Simulation summary

| crystal | symmetry | functional | remark | V/N [Å3/atom] | observed |
|---|---|---|---|---|---|
| ZrSnSiGeO8 | I-4m2 | BLYP | - | 12.2 | - |
| HfNi3Ge2 | P6_3/mmc | GGA-PBEsol | - | 13.2 | - |
| YZr2Zn | P4mm | GGA-PBEsol | - | 22.0 | - |
| Ba2SrCaP2O | Immm | HSE | - | 27.1 | - |
| Hf2N2O | I4/mmm | r²SCAN | - | 17.1 | - |
| diindium pentatelluride | C2/m | r2SCAN+D3(BJ)-ATM | - | 35.1 | In2Te5 (C2/c): volume 35.19 Å³/atom (diffraction) |
| HfMoNb | P4/nmm | GGA-PBEsol | - | 17.8 | - |
| NaCl-type tin selenide | - | SevenNet-l3i5 (machine-learned potential) | - | 27.8 | volume 27.27 Å³/atom (diffraction) |
| ordered Sr1.5Ca0.5AuZn3 | Pm | PET-OMat-S (machine-learned potential) | - | 24.7 | - |
| ordered Mg0.2Cd0.2Zn0.6Te | R3m | r²SCAN | - | 30.9 | - |
| RbAg3Se2 | C2/m | GGA-PBEsol | - | 23.9 | volume 24.75 Å³/atom (diffraction) |
| inverse perovskite Ba3PbO | - | r2SCAN+D3(BJ) | - | 32.6 | volume 32.54 Å³/atom (diffraction) |
| Al4P2BiAs | I-4 | MS-PBEl | - | 23.9 | - |
| ordered Zr0.5Ti0.5NbI6 | C2/m | r2SCAN+D3(BJ) | - | 36.0 | - |
| LaInO | P4/nmm | r²SCAN | - | 23.8 | - |
| Pt5Ni4 | C2/m | r2SCAN+rVV10 | - | 13.3 | - |
| PtZn5Co3 | Imm2 | GGA-PBEsol | - | 12.4 | - |
| Zn2In3 | P4/mbm | r²SCAN | - | 21.8 | - |
| Ti3Ni2Si4 | C2/m | MACE-MPA-0 (machine-learned potential) | - | 13.6 | - |
| RuRhCoNi2 | Cm | PET-OMat-S (machine-learned potential) | - | 12.1 | - |
| ordered MgS0.2Te0.8 | I-4m2 | PET-MAD-S 1.6+D3(BJ) (machine-learned potential) | - | 30.6 | - |
| Ti4PdCu | P2/m | MACE-MPA-0 (machine-learned potential) | - | 15.7 | - |
| BaCaSnAs2 | Cmc21 | MACE-MPA-0 (machine-learned potential) | - | 30.9 | - |
| Pt8Te | I4/mmm | r²SCAN | - | 16.0 | - |
| BeZn2Se2Te | P3m1 | GGA-PBEsol | - | 22.2 | - |
| BaCdOS | P6_3mc | r²SCAN | - | 23.9 | - |
| Ti3AuAl2 | Cmmm | EAM (force field) | - | 17.6 | - |
| Zr2SO3I4 | P1 | rev-vdW-DF2 | doubtful: it relaxed to a cell whose proportions differ from the given one's by over 8% | 27.4 | - |
| HfScZnAl3 | R3m | GGA-PBEsol | - | 16.9 | - |
| Pd6Cu6In2Sn | C2/m | r²SCAN | - | 14.7 | - |
| SbVO4 | I4_1/a | r²SCAN | - | 12.0 | - |
| Sr2PtNiO6 | R-3 | PET-OMAD-S (machine-learned potential) | - | 11.5 | - |